hybrid DFT (HSE06) predicts that a hexagonal Ti4GaGeN2(11-20) slab in No. 187 (6.0 Å film) has a computed band gap of 0.00 eV.
hybrid DFT (HSE06) gives a cubic YScInAl(110) slab in No. 216 (7.5 Å film) a computed band gap of 0.00 eV.
HISS predicts that a tetragonal Sc5Bi4Te(100) slab in No. 87 (9.3 Å film) has a computed band gap of 0.00 eV.
r2SCAN+D3(BJ) predicts that rhombohedral TiCuAl2 in No. 166 has a computed band gap of 0.00 eV.
hybrid DFT (HSE06) gives the (10-10) surface of SrMg2Au4Al in R-3m (5.2 Å film) a computed band gap of 0.00 eV.
mBJ gives monoclinic Sn2SiS4 in No. 8 (remark: doubtful: the cells may differ in a second way, such as a distortion that only some of them made, so their differences needn't come from the stated change) a computed band gap of 2.47 eV. In the lab, Sn2SiS4 (monoclinic, P21/c) shows a band gap of 2.0 eV.
OFR2 gives monoclinic ordered Hf0.75Zr0.25N in No. 15 a computed band gap of 0.00 eV.
hybrid DFT (HSE06) predicts that tetragonal La2AsSe in No. 123 has a computed band gap of 0.00 eV.
HSE12 predicts that a monoclinic ordered FrBr0.4I0.6(110) slab in No. 12 (15.2 Å film) has a computed band gap of 4.53 eV.
DFT (PBEsol) gives the (100) surface of BaCaGe in Pnma (17.0 Å film) a computed band gap of 0.00 eV.
HSE06+D3(BJ) gives a two-dimensional (2D) nanosheet of monoclinic Sb6Se4Te5 in No. 12 (1 layer) a computed band gap of 0.70 eV.
PBEsol+DMFT predicts that a tetragonal CoCu8(110) slab in No. 139 (10.6 Å film) has a computed band gap of 0.00 eV.
rev-vdW-DF2 predicts that a full-Heusler FeCo2Ga(110) slab (8.0 Å film) has a computed band gap of 0.00 eV. Experimentally, bulk FeCo2Ga (Fm-3m) has a band gap of 0 eV (metallic, no gap).
SCAN+rVV10 gives a δ-lithium aluminium oxide(110) slab (8.2 Å film) a computed band gap of 4.38 eV.
SOGGA gives a trigonal HfTiN(11-20) slab in No. 156 (6.2 Å film) a computed band gap of 0.00 eV.
r2SCAN+rVV10 gives monoclinic LaYNi2O5 in No. 6 a computed band gap of 1.09 eV.
DFT (PBEsol) predicts that the (11-20) surface of Cd4ZnS4Te in R3m (4.1 Å film) has a computed band gap of 2.18 eV.
HSEsol predicts that rhombohedral ordered IrSbTe0.75S0.25 in No. 146 has a computed band gap of 1.28 eV.
DFT (r2SCAN) gives tetragonal V2NbGa2 in No. 127 a computed band gap of 0.00 eV.
HSE03 predicts that a (11-20) film of PdNi (about 8 Å thick) has a computed band gap of 0.00 eV.
DFT-LDA predicts that a sheet of Ga2SeS in Pm (2 layers) has a computed band gap of 1.60 eV.
DFT-LDA gives a trigonal SrAlSiH(11-20) slab in No. 156 (16.8 Å film) a computed band gap of 0.63 eV. As measured, bulk SrAlSiH (P3m1) has an optical gap of 0.63 eV (at an unstated temperature, by optical absorption).
DFT-LDA gives an orthorhombic Hf3Ti2C2N3(010) slab in No. 44 (4.5 Å film) a computed band gap of 0.00 eV.
TM gives monoclinic La3Tl4Sn2 in No. 12 a computed band gap of 0.00 eV.